SiGe (P-3m1), -1.5% uniaxial strain along [0001]
functional: WC
computed smallest direct gap: 0.471 eV

orthorhombic Mg₂Zn₃O₅ (Imm2), +3% (010) biaxial strain
functional: HSE06@PBE
computed smallest direct gap: 3.112 eV
measured: Zn0.6Mg0.4O (alloy, wurtzite, P63mc): optical gap = 4.35 eV (film, 298 K, direct-gap plot, excitonic edge, barrier layer, optical transmittance)

monoclinic SnGe₃Si₂N₈ (Pm), uniaxial strain ε = +1.6% along [100]
functional: HSE06@PBE
computed smallest direct gap: 3.566 eV

Ge₂SSe, 2D sheet, +1% equibiaxial in-plane strain
functional: HSEsol
computed smallest direct gap: 1.564 eV

GeO2 (C2221), +1% biaxial strain in the (001) plane
functional: HSE06@PBE
computed smallest direct gap: 5.343 eV
measured: unstrained GeO2 (rutile, P42/mnm): band gap = 4.68 eV

rhombohedral Al₂PAs (R3m)
functional: LDA
computed smallest direct gap: 2.093 eV

trigonal Zn₂SeTe (P3m1)
functional: PBE
computed smallest direct gap: 0.440 eV
measured: ZnSe0.5Te0.5 (alloy, F-43m): band gap = 2.3 eV

trigonal Na₃Cl₂I (P3̄m1), (0001) biaxial strain, ε∥ = +2.4%, ε⊥ = 0
functional: GW (G0W0@LDA)
computed smallest direct gap: 5.068 eV

GaAl2P3 (P3m1), on the lattice of InAl2P3
functional: PBE
computed smallest direct gap: 1.535 eV

tetragonal CsPbBrCl₂ (P4/mmm), uniaxial strain ε = +0.75% along [001]
functional: GW (G0W0@PBE)
computed smallest direct gap: 2.706 eV
measured: unstrained CsPbBrCl2 (alloy, Pnma): band gap = 2.88 eV

monoclinic Ga₃PAs₂ (Cm), uniaxial strain ε = +1% along [010]
functional: HSE06@PBE
computed smallest direct gap: 1.269 eV

cubic ScNiBi (F4̄3m), with the lattice vectors of ScNiSb
functional: LDA
computed smallest direct gap: 1.284 eV